{"compound": "Ti3MoSi3Ge", "space_group": "Pm", "system": "(001) biaxial strain, ε = +2%", "method": "DFT (PBEsol)", "density of states N(E) averaged over approximately E_F ± 0.2 eV [states/eV per atom]": 0.608, "energy relative to the unstrained structure [meV/atom]": 5.962, "average in-plane normal stress (+ tensile, − compressive) [GPa]": 3.552}
{"compound": "LaRhGe3", "space_group": "I4mm", "method": "LAK", "density of states N(E) averaged over approximately E_F ± 0.2 eV [states/eV per atom]": 0.300}
{"compound": "I-gold(I) bromide", "space_group": "I41/amd", "expt.": "volume = 27.85 Å³/atom (diffraction)", "method": "PBE+D3(BJ)", "atomic volume [A^3/atom]": 28}
{"compound": "CSi2", "space_group": "C2/m", "system": "(100) biaxial strain, ε = -2.4%", "method": "MEAM (force field)", "energy relative to the unstrained structure [meV/atom]": 11.27, "average in-plane normal stress (+ tensile, − compressive) [GPa]": -5.977}
{"compound": "ordered Mn2In0.5Al0.5C", "space_group": "P-6m2", "method": "DFT (PBE)", "D_calc [g/cc]": 6.688, "mean nearest-neighbour distance [Å]": 2.174, "unit cell dimension a [Å]": 2.946, "c-axis length [Å]": 12.74, "Mn-site bond length averaged over the 3 nearest neighbours [Å]": 1.986}
{"compound": "cubic sodium borohydride", "space_group": "F-43m", "method": "DFT (PBEsol)", "atomic volume [A^3/atom]": 9}
{"compound": "TiMoN2", "space_group": "P-3m1", "system": "(0001) biaxial strain, ε = +1.5%", "method": "DFT-LDA", "mean magnitude of the group velocity on the Fermi surface [10⁵ m/s]": 3.353, "energy relative to the unstrained structure [meV/atom]": 9.038, "average in-plane normal stress (+ tensile, − compressive) [GPa]": 9.850}
{"compound": "InAlO3", "space_group": "P63/mmc", "method": "r2SCAN meta-GGA", "computed direct gap E_g,dir [eV]": 3.353}
{"compound": "Ba2TiNbO6", "space_group": "P4/mmm", "method": "SevenNet-0 (machine-learned potential)", "bulk modulus B [GPa]": 157}
{"compound": "ordered W0.5Mo0.5Se2", "system": "ultrathin sheet", "method": "DFT (PBE)", "remark": "doubtful: the gap is so narrow that the bands may be crossed or inverted", "computed band gap [eV]": 0.0}
{"compound": "ordered Sn0.375Si0.125Ge0.5", "space_group": "P-43m", "system": "(001) biaxial strain, ε = -2.4%", "method": "MACE-MPA-0 (machine-learned potential)", "energy relative to the unstrained structure [meV/atom]": 6.190, "average in-plane normal stress (+ tensile, − compressive) [GPa]": -1.578}
{"compound": "CsCl-type ruthenium monosilicide", "space_group": "Pm-3m", "method": "DFT (PBEsol)", "atomic volume [A^3/atom]": 12}
{"compound": "ZrTiO4", "space_group": "P2/c", "system": "+1% biaxial strain in the (010) plane", "expt.": "unstrained ZrTiO4 (alloy, Pbcn): band gap = 3.65 eV (diffuse reflectance at room temperature)", "method": "HSE06 hybrid DFT", "remark": "doubtful: the step to a band edge, which was taken from another method's bands, may not hold here", "computed band gap [eV]": 4.4}
{"compound": "Al2NP", "space_group": "R3m", "system": "+1% uniaxial strain along [11-20]", "method": "PBE+D3", "remark": "without LO-TO splitting", "maximum zone-center phonon frequency (no LO-TO splitting) [1/cm]": 639}
{"compound": "Ga2LuAlO6", "space_group": "R3", "method": "DFT (PBEsol)", "electron effective mass [mₑ]": 0.31}
{"compound": "ordered Ge0.5Sn2.5C", "space_group": "R3m", "method": "DFT (PBEsol)", "D_calc [g/cc]": 6.604, "mean nearest-neighbour distance [Å]": 2.407, "unit cell dimension a [Å]": 3.512, "c-axis length [Å]": 48.75, "average distance from the Sn site to its first coordination shell [Å]": 2.763}
{"compound": "WAs2 (tungsten diarsenide)", "space_group": "I4/mmm", "method": "PBE+D3(BJ)", "density of states N(E) averaged over approximately E_F ± 0.2 eV [states/eV per atom]": 0.629, "mean magnitude of the group velocity on the Fermi surface [10⁵ m/s]": 5.828}
{"compound": "AuSbF4", "space_group": "Cmmm", "method": "GW (G₀W₀@LDA)", "computed direct gap E_g,dir [eV]": 2.697}
{"compound": "ramsdellite titanium dioxide", "expt.": "TiO2 (anatase, I41/amd): electron mass = 1 m_e (single crystal)", "method": "DFT (PBE)", "electron effective mass [mₑ]": 2.40}
{"compound": "rock-salt hafnium carbide", "space_group": "Fm-3m", "expt.": "a = 4.65 Å (fcc), density = 12.6 g/cm³ (298 K)", "method": "DFT (PBE)", "unit cell dimension a [Å]": 4.653, "D_calc [g/cc]": 12.56, "mean nearest-neighbour distance [Å]": 2.327}
{"compound": "Ta4GeC3", "space_group": "P-43m", "system": "+1.5% [001] uniaxial strain", "method": "PET-OMAD-S (machine-learned potential)", "remark": "without LO-TO splitting", "maximum zone-center phonon frequency (no LO-TO splitting) [1/cm]": 679}
{"compound": "YAl3In2N6", "space_group": "P3m1", "method": "PET-MAD-S 1.6 (machine-learned potential)", "C44 [GPa]": 124.9}
{"compound": "tetragonal Ruddlesden-Popper Sr3Hf2O7", "system": "(001) biaxial strain, ε = +0.8%", "method": "MACE-MPA-0+D3(BJ) (machine-learned potential)", "atomic volume [A^3/atom]": 15}
{"compound": "KO3Br", "space_group": "R3m", "system": "+4.5% shear strain between [0001] and [11-20]", "method": "rVV10", "computed band gap [eV]": 3.5}
{"compound": "ordered Al0.75In0.25As", "space_group": "P-43m", "method": "PBE+D3", "atomic volume [A^3/atom]": 24}
{"compound": "Cd7SSe2Te4", "space_group": "Cm", "system": "(001) biaxial strain, ε = -1.6%", "method": "SevenNet-0 (machine-learned potential)", "atomic volume [A^3/atom]": 33}
{"compound": "ordered AlP0.5As0.5", "space_group": "Pmn21", "system": "using the Ga2PAs cell parameters", "method": "DFT (PBEsol)", "remark": "doubtful", "electron effective mass [mₑ]": 0.31}
{"compound": "Hg2Mg3S4Se", "space_group": "R3m", "method": "DFT (PBEsol)", "unit cell dimension a [Å]": 4.116, "c-axis length [Å]": 49.87, "D_calc [g/cc]": 4.639, "mean nearest-neighbour distance [Å]": 2.493, "min. Hg–1NN distance [Å]": 2.527, "longest Hg–neighbour distance in the first coordination sphere [Å]": 2.609}
{"compound": "TiSiO4 (titanium orthosilicate)", "space_group": "P2", "method": "SevenNet-l3i5 (machine-learned potential)", "bulk modulus B [GPa]": 61}
{"compound": "Ag2GeS3", "space_group": "Cmc21", "method": "DFT-LDA", "harmonic average of the effective mass of holes over crystal directions [mₑ]": 0.903}
{"compound": "BiSb3Te6", "system": "ultrathin sheet", "method": "HSEsol", "VBM depth below vacuum [eV]": 5.5}
{"compound": "β-InSe", "space_group": "P63/mmc", "expt.": "band gap = 1.34 eV (as the energy of the lowest free exciton, at 17 K, by optical absorption, on a single crystal)", "method": "PBEsol+D3(BJ)", "computed band gap [eV]": 0.4}